Task: estimate the r²SCAN result for monoclinic Sn3Ge3S2Te4 [Cm] (remark: doubtful: it includes the strain energy of another functional's geometry).
Answer: formation energy from the elements -0.14 eV/atom

Q: What does SOGGA give for tetragonal Ba2Sr2Bi2S [I4/mmm]?
A: The formation energy from the elements is -1.25 eV/atom.

Q: What does r²SCAN give for tetragonal SrLiCuO2 [P-4m2]?
A: The formation energy from the elements is -1.89 eV/atom.

Task: estimate the SOGGA result for tetragonal In6As5Sb [P-4m2].
Answer: formation energy from the elements -0.12 eV/atom

Q: What does HSE give for rhombohedral Mn2AuC [R-3m] (remark: doubtful: it includes the strain energy of another functional's geometry)?
A: The formation energy from the elements is 0.23 eV/atom.

Task: estimate the N12 result for Ba4Ni4SiGe7 [Cm] (remark: doubtful: it includes the strain energy of another functional's geometry).
Answer: formation energy from the elements -0.44 eV/atom

Q: What does GGA-PBEsol give for rhombohedral ordered Sc0.625Al0.375N [R-3m]?
A: The formation energy from the elements is -1.74 eV/atom.

Q: What does r2SCAN+D3(BJ) give for tetragonal Sc6InN7 [I4/mmm]?
A: The formation energy from the elements is -1.94 eV/atom.

Q: What does DFT-LDA give for orthorhombic Zr2Ir3Ni3 [Pmmm] (remark: doubtful: it includes the strain energy of another functional's geometry)?
A: The formation energy from the elements is -0.59 eV/atom.

Task: estimate the vdW-DF-C09 result for rhombohedral VMn3Te8 [R-3m] (remark: doubtful: it includes the strain energy of another functional's geometry).
Answer: formation energy from the elements -0.14 eV/atom

Q: What does DFT-LDA give for hexagonal C40 TiSi2 (remark: doubtful: it includes the strain energy of another functional's geometry)?
A: The formation energy from the elements is -0.64 eV/atom.
Measurements on TiSi2 (Fddd) find a formation enthalpy of -42.9 kcal/mol (298 K).

Q: What does r2SCAN+D3(BJ) give for triclinic VSeSN3Cl2 [P-1]?
A: The formation energy from the elements is -0.34 eV/atom.

Q: What does DFT-LDA give for monoclinic Ge2SnCl8 [C2/m] (remark: doubtful: it includes the strain energy of another functional's geometry)?
A: The formation energy from the elements is -1.02 eV/atom.

Task: estimate the GGA-PBEsol result for orthorhombic Hg3SSe2 [Cmc21].
Answer: formation energy from the elements -0.19 eV/atom

Task: estimate the r2SCAN+SOC result for hexagonal SrAu2Ga [P63/mmc] (remark: doubtful: it includes the strain energy of another functional's geometry).
Answer: formation energy from the elements -0.63 eV/atom

Task: estimate the HSE result for La7YHf6 [Amm2].
Answer: formation energy from the elements 0.18 eV/atom

Q: What does PBEsol+D3(BJ) give for orthorhombic HBiSe2O6 [Cmc21] (remark: doubtful: it includes the strain energy of another functional's geometry)?
A: The formation energy from the elements is -0.82 eV/atom.

Q: What does MS-B86bl give for orthorhombic W3GeSi5 [Fmm2] (remark: doubtful: it includes the strain energy of another functional's geometry)?
A: The formation energy from the elements is -0.24 eV/atom.

Task: estimate the r²SCAN result for hexagonal Mn5Rh [P-62m] (remark: doubtful: it includes the strain energy of another functional's geometry).
Answer: formation energy from the elements 0.39 eV/atom

Q: What does rVV10 give for SnGe3Pb3C3 [R3m]?
A: The formation energy from the elements is 1.02 eV/atom.

Q: What does r2SCAN+SOC give for trigonal Ca2IrZn6 [P-3m1]?
A: The formation energy from the elements is -0.33 eV/atom.

Q: What does PET-OMat-S (machine-learned potential) give for orthorhombic ordered Sn0.5Ge2.5C [Pmm2]?
A: The formation energy from the elements is 0.49 eV/atom.

Task: estimate the PET-MAD-S 1.6 (machine-learned potential) result for monoclinic Ba4SbI5 [C2/m] (remark: doubtful).
Answer: formation energy from the elements -2.06 eV/atom

Q: What does optB88-vdW give for Ba2TiO4 [P21/c] (remark: doubtful: it includes the strain energy of another functional's geometry)?
A: The formation energy from the elements is -3.44 eV/atom.
As measured, it has a formation enthalpy of -2243 kJ/mol.

Q: What does HSE give for tetragonal CsNaHgTe2 [I-4m2]?
A: The formation energy from the elements is -0.84 eV/atom.

Q: What does GGA-PBEsol give for V4Mn7NiGa4 [P-43m] (remark: doubtful)?
A: The formation energy from the elements is -0.29 eV/atom.

Task: estimate the HSE result for Ge4Sn3Si3C6 [Cm] (remark: doubtful: it includes the strain energy of another functional's geometry).
Answer: formation energy from the elements 0.53 eV/atom

Q: What does r²SCAN give for hexagonal Bi2Si3O9 [P63/m]?
A: The formation energy from the elements is -2.48 eV/atom.

Q: What does optB88-vdW give for orthorhombic Nb2MoWSe8 [Pmm2]?
A: The formation energy from the elements is -0.76 eV/atom.

Q: What does PET-OMat-S (machine-learned potential) give for tetragonal Sc3BC3 [P4/mmm]?
A: The formation energy from the elements is -0.59 eV/atom.

Q: What does r2SCAN+D3(BJ)-ATM give for orthorhombic ZrTaAu8 [Cmmm]?
A: The formation energy from the elements is -0.16 eV/atom.

Q: What does r2SCAN+D3(BJ) give for monoclinic Hf2Pt2S3Se5 [Cm]?
A: The formation energy from the elements is -0.98 eV/atom.